At the PBEsol level, chalcopyrite LiGaTe$_2$ shows a G$_{VRH}$ of 12.40 GPa, a Hill Young's modulus E$_H$ of 32.63 GPa, a stiffness matrix element C11 of 40.62 GPa, a stiffness matrix element C12 of 20.05 GPa, a stiffness matrix element C13 of 25.87 GPa and a stiffness matrix element C33 of 41.50 GPa.

According to PBEsol, KBrF$_4$ in I4/mcm, No. 140 has a G$_{VRH}$ of 8.80 GPa, a Hill Young's modulus E$_H$ of 23.31 GPa, a stiffness matrix element C11 of 27.90 GPa, a stiffness matrix element C12 of 18.38 GPa and a stiffness matrix element C13 of 17.69 GPa.

According to MACE-MPA-0 (machine-learned potential), tungsten tantalum niobium carbide (WTaNb$_2$C$_4$) in P4/mmm, No. 123 has a G$_{VRH}$ of 176.6 GPa, a Hill Young's modulus E$_H$ of 456.9 GPa, a stiffness matrix element C11 of 701.7 GPa, a stiffness matrix element C12 of 209.6 GPa, a stiffness matrix element C13 of 202.1 GPa and a stiffness matrix element C33 of 689.4 GPa.

At the PBEsol level, Hf$_3$GeO$_8$ in Immm, No. 71 shows a G$_{VRH}$ of 105.4 GPa, a Hill Young's modulus E$_H$ of 273.3 GPa, a maximum zone-centre phonon frequency ω$_{max}$ of the modelled cell of 815.0 cm-1, a formation energy referenced to the P42/mnm phases of GeO$_2$ and HfO$_2$ of 51.41 meV atom⁻¹, a Poisson's ratio (Hill) of 0.296 and a polycrystalline longitudinal sound velocity of 6.446 km/s.

In experiments on FeS2 (Pa-3) at ambient pressure, the C11 is 379 GPa (single crystal, ultrasonic) and the C12 is 31 GPa (single crystal, 300 K). In experiments on FeS2 (pyrite, Pa-3) at ambient pressure, the shear modulus is 132.5 GPa (isotropic polycrystalline average), the Young's modulus is 299.9 GPa and the C44 is 107 GPa. According to PBEsol, pyrite FeS$_2$ in Pa$\bar{3}$, No. 205 (under an applied pressure of 20 GPa) has a G$_{VRH}$ of 187.0 GPa, a Hill Young's modulus E$_H$ of 456.8 GPa, a stiffness matrix element C11 of 616.9 GPa, a stiffness matrix element C12 of 101.2 GPa and a stiffness matrix element C44 of 150.5 GPa.

Experiment gives SnO2 (P42/mnm) a Young's modulus of 236 GPa (298 K). Experiment gives SnO2 (rutile, P42/mnm) a shear modulus of 101.8 GPa, a Poisson's ratio of 0.294 (298 K, Hill average from single-crystal constants, ultrasonic pulse) and a longitudinal speed of sound of 7.14 km/s (polycrystal). According to PBEsol, anatase-type SnO2 in I41/amd has a G$_{VRH}$ of 50.31 GPa, a Hill Young's modulus E$_H$ of 136.0 GPa, a relative energy (rutile phase = 0) of 74.26 meV atom⁻¹, a Poisson's ratio (Hill) of 0.352 and a polycrystalline longitudinal sound velocity of 6.027 km/s.

At the PBEsol level, B3 BeSe (under an applied pressure of 20 GPa) shows a G$_{VRH}$ of 63.96 GPa, a Hill Young's modulus E$_H$ of 168.2 GPa, a stiffness matrix element C11 of 207.6 GPa, a stiffness matrix element C12 of 123.3 GPa and a stiffness matrix element C44 of 84.64 GPa.

According to PBEsol, GaB2As2Sb in I-4m2 has a G$_{VRH}$ of 72.55 GPa, a Hill Young's modulus E$_H$ of 174.7 GPa, a stiffness matrix element C11 of 205.0 GPa, a stiffness matrix element C12 of 24.84 GPa, a stiffness matrix element C13 of 61.00 GPa and a stiffness matrix element C33 of 183.1 GPa.

According to PET-OMAD-S (machine-learned potential), scandium indium gallium nitride (ScInGaN$_3$) in P3m1, No. 156 has a G$_{VRH}$ of 93.32 GPa, a Hill Young's modulus E$_H$ of 241.3 GPa, a stiffness matrix element C11 of 342.4 GPa, a stiffness matrix element C12 of 149.9 GPa, a stiffness matrix element C13 of 97.64 GPa and a stiffness matrix element C33 of 372.4 GPa.

In experiments on RbCl (Fm-3m) at ambient pressure, the shear modulus is 7.8 GPa. In experiments on RbCl (NaCl structure, Fm-3m) at ambient pressure, the Young's modulus is 19.73 GPa (polycrystal, 298 K, Voigt-Reuss-Hill average of single-crystal constants, from single-crystal elastic constants). In experiments on RbCl (NaCl type, Fm-3m) at ambient pressure, the C44 is 4.93 GPa (single crystal, 4.2 K). In experiments on RbCl (rocksalt, Fm-3m) at ambient pressure, the C11 is 36.4 GPa and the C12 is 6 GPa. According to PBE, rock-salt RbCl (under an applied pressure of 1 GPa) has a G$_{VRH}$ of 8.52 GPa, a Hill Young's modulus E$_H$ of 22.26 GPa, a stiffness matrix element C11 of 44.06 GPa, a stiffness matrix element C12 of 6.68 GPa and a stiffness matrix element C44 of 4.72 GPa.

At the PET-OMAD-S (machine-learned potential) level, TaMoN in P4/nmm shows a G$_{VRH}$ of 160.1 GPa, a Hill Young's modulus E$_H$ of 409.1 GPa, a stiffness matrix element C11 of 481.8 GPa, a stiffness matrix element C12 of 286.6 GPa, a stiffness matrix element C13 of 170.2 GPa and a stiffness matrix element C33 of 548.5 GPa.

Measurements on LiH (Fm-3m) find a shear modulus of 36 GPa (isotropic average of measured elastic constants), a Young's modulus of 77.6 GPa (powder, ultrasonic pulse-echo), a C11 of 63.6 GPa (single crystal, ultrasonic sound velocity), a C12 of 14.93 GPa (B1, single crystal, 298 K) and a C44 of 46.37 GPa (single crystal, 298 K, 7Li isotope, adiabatic). According to PBEsol, rock-salt LiH has a G$_{VRH}$ of 44.75 GPa, a Hill Young's modulus E$_H$ of 95.72 GPa, a stiffness matrix element C11 of 90.28 GPa, a stiffness matrix element C12 of 10.46 GPa, a stiffness matrix element C44 of 48.30 GPa and a maximum zone-centre phonon frequency ω$_{max}$ of the modelled cell of 1023 cm-1.